1. Y6AlGaSe4 in C2/m, +0.5% biaxial strain in the (001) plane: DFT-LDA density of electronic states g(E) within roughly 0.4 eV on either side of the Fermi level 0.301 states/eV per atom
2. Rh7Pt in Fm-3m: HSE06 hybrid DFT (remark: doubtful: it includes the strain energy of another functional's geometry) E_f 0.00 eV/atom
3. tetragonal VRu2Si in P4/mmm, #123: rSCAN density of electronic states g(E) within roughly 0.2 eV on either side of the Fermi level 0.678 states/eV per atom, average vF 3.750 10⁵ m/s
4. cubic Ca2Ta2O7 in Fd-3m, #227: DFT (PBEsol) average volume per atom 12.8 Å3/atom [expt.: volume = 12.67 Å³/atom (diffraction)]
5. B11 TiAu in P4/nmm, #129, +1.6% uniaxial deformation along [001]: r2SCAN meta-GGA mean ε_trans -0.595 %
6. monoclinic SrCa3Ge4 in Cm, #8: r2SCAN meta-GGA E_f -0.74 eV/atom
7. tetragonal MgTaCo2 in P4/mmm, #123: PBEsol+DMFT largest screened d-shell local moment in the paramagnetic phase 0.339 μ_B, max. instantaneous d moment 1.431 μ_B, QP mass enhancement 1.613
8. hexagonal Lu2Sn in P63/mmc, #194: SG4 density of electronic states g(E) within roughly 0.2 eV on either side of the Fermi level 1.230 states/eV per atom
9. rhombohedral Sn2Hg3Se2Te3 in R3m, #160: r²SCAN+rVV10 E_f -0.20 eV/atom
10. orthorhombic ZrV2C2 in Immm, #71: DFT-LDA E_f -0.69 eV/atom
11. tetragonal In4PAsSb2 in P-42m, #111: PET-OMAD-S (machine-learned potential) stiffness matrix element C44 28.48 GPa, ν_VRH 0.303, empirically predicted hardness HV 3.303 GPa, longitudinal acoustic velocity (polycrystalline average) 3.753 km s⁻¹, vt (polycrystal) 1.994 km s⁻¹, elastic Debye temperature θD 212.3 K
12. tetragonal CaMgSi2N4 in I-4, #82: PBEsol+U direction-averaged optical dielectric constant 4.862, long-wavelength index of refraction (isotropic average) 2.205, extraordinary minus ordinary refractive index 0.036
13. tetragonal Fe3N2 in I4/mmm, #139: BEEF-vdW (remark: not the ground state) net magnetic moment μ 0.00 μB per atom
14. orthorhombic Zr4SnGe in Imma, #74: DFT (PBEsol) E_f -0.61 eV/atom
15. rhombohedral SrCO3 in R3m, #160: MS-PBEl E_f -2.22 eV/atom [expt.: SrCO3 (Pnma): formation enthalpy = -1220.1 kJ/mol (298 K)]
16. monoclinic Ti5Cd in P2/m, #10: SCAN density of electronic states g(E) within roughly 0.4 eV on either side of the Fermi level 1.253 states/eV per atom
17. rhombohedral AlBP2 in R3m, #160, 6 GPa: PBEsol+D3(BJ) average volume per atom 14.7 Å3/atom
18. trigonal AlSiCN in P3m1, #156, -0.8% uniaxial deformation along [11-20]: PBEsol on HSE06 bands + spin-orbit coupling 300 K electron mobility averaged over x, y and z 466.4 cm²/(V s), longitudinal electron mobility (parallel to stress, 300 K) 424.5 cm²/(V s), electron mobility μe at 300 K averaged over directions normal to the stress axis 487.3 cm²/(V s), 300 K hole mobility μp, avg. over crystal directions 128.1 cm²/(V s), μp (∥ stress, 300 K) 273.7 cm²/(V s)
19. SrAgZnAl2 in Imm2: BEEF-vdW density of electronic states g(E) within roughly 0.2 eV on either side of the Fermi level 0.524 states/eV per atom
20. tetragonal Y4Fe4B3C in I4mm, #107: HSE06 hybrid DFT density of electronic states g(E) within roughly 0.4 eV on either side of the Fermi level 0.465 states/eV per atom, spin polarization P close to the Fermi level -2.87 %, maximum spin magnetic moment on a single atom 2.399 μ_B, mixing enthalpy with respect to P4/nmm YFeB and P4/nmm YFeC -28.58 meV per atom
21. tetragonal Ba3Y2S6 in I4/mmm, #139: r2SCAN meta-GGA computed smallest direct gap 1.992 eV
22. hexagonal WAl5 in P6322, #182: DFT (PBEsol) phonon-induced electrical resistivity parallel to the basal plane at 300 K 10.08 μΩ·cm, phonon-limited electrical resistivity ρc at 300 K 15.21 μΩ·cm, λ 0.165, electronic MFP λe (T = 300 K) 22.65 nm
23. hexagonal FeB2 in P63/mmc, #194: r²SCAN+SOC average volume per atom 7.5 Å3/atom [expt.: FeB2 (P6/mmm): volume = 8.12 Å³/atom (diffraction)]
24. tetragonal ScIn4N5 in I4/m, #87: DFT (PBEsol) computed bandgap energy 0.76 eV
25. GaAl3As2BiSb in Cm: PET-OMAD-S (machine-learned potential) GH 27.42 GPa, VRH-averaged elastic modulus E 70.40 GPa, ω_max(Γ) of the simulation cell 341.0 cm⁻¹, mixing enthalpy with respect to Cm GaAl3As2Sb2 and Cm GaAl3As2Bi2 2.629 meV per atom, ν_VRH 0.284, longitudinal acoustic velocity (polycrystalline average) 4.277 km s⁻¹
26. rhombohedral SiGe3 in R3m, #160, -1.5% equibiaxial strain in (0001): rev-vdW-DF2 average volume per atom 22.4 Å3/atom
27. tetragonal ZrTiPt2Si2 in P-4m2, #115, ε_biax = -2.4% in the (100) plane, all other strains zero: DFT (PBEsol) (remark: doubtful) direction-averaged optical dielectric constant 16.95, long-wavelength index of refraction (isotropic average) 4.117
28. trigonal LaSc2NO2 in P-3m1, #164: BEEF-vdW E_f -2.61 eV/atom
29. Cd3Hg3Se2S4 in Cm: r²SCAN+rVV10 electron effective mass 0.06 m₀
30. tetragonal LaCuSi3 in I4mm, #107: HSE12s lowest zone-center optical phonon frequency (negative if imaginary) 112.1 cm⁻¹
31. tetragonal Ga2SiSe in I-42d, #122, in the unit cell of Ga2SiTe: DD-RSH-CAM computed bandgap energy 1.13 eV
32. orthorhombic VIn3O4Cl4 in Fmm2, #42: MACE-MPA-0+D3(BJ) (machine-learned potential) K0 25 GPa